Calculated properties

Mo(Se1−xTex)2 (x = 0.3665) [P6_3/mmc], randomly mixed alloy by r2SCAN+rVV10 -> volume 23 Å³/atom
cubic SrMoO3 [Pm-3m] by r2SCAN meta-GGA -> volume 13 Å³/atom
Li2CuP [P6_3/mmc] by r2SCAN meta-GGA -> volume 13 Å³/atom; vs measured: volume = 13.67 Å³/atom (150 K, diffraction)
BiTa3O9 [P21/m] by r2SCAN meta-GGA -> volume 13 Å³/atom